rhombohedral NaYS<sub>2</sub> (R-3m) / r2SCAN meta-GGA / volume 22.7 Å³ per atom; vs experiment: volume 22.49 Å³/atom (302 K, diffraction)
tetragonal Mg<sub>3</sub>Sc<sub>4</sub>Ru (P4/mmm) / r2SCAN meta-GGA / volume 21.8 Å³ per atom
AgCd2InS4 (I-42m), -3% biaxial strain in the (001) plane / PET-OMat-S (machine-learned potential) / volume 25.2 Å³ per atom
cubic Mo<sub>3</sub>Ir (Pm-3n), uniaxial [111] strain of -2% / HSE06 hybrid DFT / volume 15.0 Å³ per atom
hexagonal CaCdPH (P6<sub>3</sub>mc) / GGA-PBEsol / volume 18.4 Å³ per atom
In4NSb2As (Pmm2) / r2SCAN+D3(BJ)-ATM / volume 27.3 Å³ per atom
tetragonal CsMg<sub>4</sub>Sb<sub>3</sub> (P4/mmm), 2 GPa / HISS+SOC / volume 29.9 Å³ per atom
β-MoGe2 (I4/mmm) / GGA-PBEsol / volume 14.8 Å³ per atom; vs experiment: MoGe2 (Pnma): volume 15.65 Å³/atom (diffraction)
tetragonal SiPtO<sub>4</sub> (I4<sub>1</sub>md) / SG4 / volume 9.4 Å³ per atom
Li2PbGeCl6 (R3) / r2SCAN meta-GGA / volume 24.8 Å³ per atom
tetragonal NbPdAl (I4mm) / GGA-PBEsol / volume 15.2 Å³ per atom
rhombohedral AlF<sub>3</sub> / DFT-LDA / volume 10.3 Å³ per atom; vs experiment: volume 10.92 Å³/atom (diffraction)
MgInCl3 (Pm-3m) / HSE06 hybrid DFT / volume 24.8 Å³ per atom
RbAlSe2 (I4/mcm) / PET-OMAD-S (machine-learned potential) / volume 27.2 Å³ per atom
trigonal Zn<sub>8</sub>SO<sub>7</sub> (P3m1) / PET-MAD-S 1.6 (machine-learned potential) / volume 12.6 Å³ per atom
orthorhombic KVBr<sub>5</sub>Cl (Imm2) / vdW-DF3-opt1 / volume 29.5 Å³ per atom
tetragonal Hf<sub>2</sub>Si (I4/mcm), uniaxial [110] strain of +1% / r2SCAN meta-GGA / volume 18.6 Å³ per atom
orthorhombic Mg<sub>2</sub>Zn<sub>2</sub>STe<sub>3</sub> (Pmm2) / DFT-LDA / volume 27.4 Å³ per atom
rhombohedral Sr<sub>2</sub>Ir<sub>3</sub>Au (R-3m) / r2SCAN meta-GGA / volume 19.7 Å³ per atom
rhombohedral BaPd<sub>2</sub>Ga (R-3m) / SevenNet-l3i5 (machine-learned potential) / volume 24.5 Å³ per atom
monoclinic HfVI<sub>6</sub> (C2/m), -0.75% equibiaxial strain in (0001) / rVV10 / volume 36.5 Å³ per atom
tetragonal SrHfO3 (I4/mcm) / r2SCAN meta-GGA / volume 13.7 Å³ per atom
hexagonal delafossite ScCuO<sub>2</sub>, uniaxial [0001] strain of +1% / r2SCAN meta-GGA / volume 12.7 Å³ per atom; vs experiment: unstrained ScCuO2 (P63/mmc): volume 12.79 Å³/atom (300 K, diffraction)
tetragonal BaCo<sub>2</sub>Si<sub>2</sub> (I4/mmm) / r2SCAN meta-GGA / volume 18.7 Å³ per atom